Zr$_{5}$N$_{2}$ (P-1, No. 2), neutral O in an interstitial position (O$_{i}$), 28-site supercell, μ_N at the N-rich limit
functional: DFT-r2SCAN
formation energy E$_{f}$: -5.54 eV

In$_{3}$Al$_{3}$PAs$_{5}$ (Pm, No. 6), Si at the Al position (Si$_{Al}$) (next to 3 As and 1 P), 1 of 6 replaced
functional: DD-PBE0
remark: doubtful
total spin magnetic moment of the cell: 0.250 μB
largest single-site spin moment (m$_{max}$): 0.037 μB

Ca$_{3}$WO$_{6}$ (R-3, No. 148), S at the O position (S$_{O}$) (site 2 of 2), 1 of 24 replaced
functional: DD-r2SCANH
calculated width of the largest electronic gap close to E$_{F}$: 4.924 eV
calculated energy separation between the highest filled and lowest empty states: 4.924 eV
observed: undoped Ca3WO6 (P21/c): band gap 3.6 eV (powder, diffuse reflectance)

Be$_{2}$Cu$_{4}$Sn$_{2}$PS$_{7}$ (Cm, No. 8), long dopant–dopant distance
functional: PET-MAD-S 1.6 (machine-learned potential)
pair interaction energy (negative = attractive): 0.030 eV

Ca2AgGaN (P21/m)
functional: DFT-r2SCAN
DOS within ~0.2 eV of E$_{F}$: 0.296 states/eV per atom

D022 NbPd3 (I4/mmm)
functional: SCAN+rVV10
DOS within ~0.4 eV of E$_{F}$: 0.460 states/eV per atom

TiGeN$_{2}$O (Cc, No. 9), (010) surface, film thickness 12.0 Å
functional: MACE-MPA-0+D3(BJ) (machine-learned potential)
surface energy: 1.39 J m⁻²

Nb$_{7}$Rh (R-3m, No. 166), neutral Nb vacancy defect (Vac$_{Nb}$) (site 2 of 3), 32-site supercell, μ_Rh at the Rh-rich limit
functional: PET-MAD-S 1.6 (machine-learned potential)
formation energy E$_{f}$: 2.02 eV

CuIn$_{2}$ (Fm-3m, No. 225)
functional: PET-MAD-S 1.6 (machine-learned potential)
cell volume per atom: 20.9 A^3/atom

TiCoNiZn (F-43m)
functional: DFT-HSE06
remark: doubtful: it includes the strain energy of another functional's geometry
E$_{form}$: -0.20 eV/atom

Cs$_{4}$CaF$_{5}$ (I4/m, No. 87)
functional: DFT-PBEsol
cell volume per atom: 28.1 A^3/atom

CsPbCl$_{2}$Br (P4/mbm, No. 127)
functional: DFT-PBEsol
m$_{e}$*: 0.23 m_e

YPd$_{2}$Sn (P6$_{3}$/mmc, No. 194), (10-10) surface, film thickness 3.9 Å
functional: DFT-HSE06
remark: doubtful
DOS within ~0.2 eV of E$_{F}$: 0.404 states/eV per atom

MoIr$_{3}$ (P6$_{3}$/mmc, No. 194), Ti at the Mo position (Ti$_{Mo}$), 1 of 6 replaced
functional: TM
DOS within ~0.4 eV of E$_{F}$: 0.557 states/eV per atom

CsRbAgSb (P21/m), neutral Cs vacancy, 32-atom cell
functional: r2SCAN+D4
total spin magnetic moment of the cell: 1 μB
largest single-site spin moment (m$_{max}$): 0.080 μB

Na$_{3}$TeF (Pm-3m, No. 221)
functional: MS-PBEl
lowest photon energy hν with α ≥ 10 μm⁻¹: 4.017 eV
R(589 nm): 12.45 %
589 nm refractive index: 2.091
extinction coefficient κ (λ = 589 nm): 0.000
193 nm refractive index: 1.770

TiHf$_{2}$NbO$_{8}$ (Cmmm, No. 65)
functional: DFT-PBEsol
polycrystalline longitudinal sound velocity: 6.885 km/s
polycrystalline transverse sound velocity: 3.633 km/s
θ$_{D}$ from the mean sound velocity: 531.2 K

Ag$_{8}$CuSn$_{2}$ (C2/m, No. 12)
functional: DFT-PBEsol
cell volume per atom: 17.2 A^3/atom

Ru$_{3}$Co (P6$_{3}$/mmc, No. 194), (0001) surface, film thickness 6.2 Å
functional: DFT-PBEsol
calculated band gap: 0.00 eV

VNiP (P-62m, No. 189), Ag at the Ni position (Ag$_{Ni}$), 1 of 9 replaced
functional: OFR2
remark: doubtful: it includes the strain energy of another functional's geometry
substitution energy: 3.00 eV

In$_{3}$GaSe$_{4}$ (Pm-3m, No. 221)
functional: DFT-HSE06
E$_{form}$: -0.43 eV/atom

MnSe$_{2}$O$_{5}$ (C2/c, No. 15), (001) surface, film thickness 5.1 Å
functional: DFT-r2SCAN
net spin moment: 0.62 μB per atom

MnHgTe2 (R-3m), (11-20) surface, 3.8 Å film
functional: DFT-PBEsol
conduction band minimum below the vacuum level: 4.60 eV

BaCa$_{4}$Zn (P4/mmm, No. 123), (110) surface, film thickness 8.1 Å
functional: DFT-HSE06
remark: doubtful
DOS within ~0.2 eV of E$_{F}$: 0.949 states/eV per atom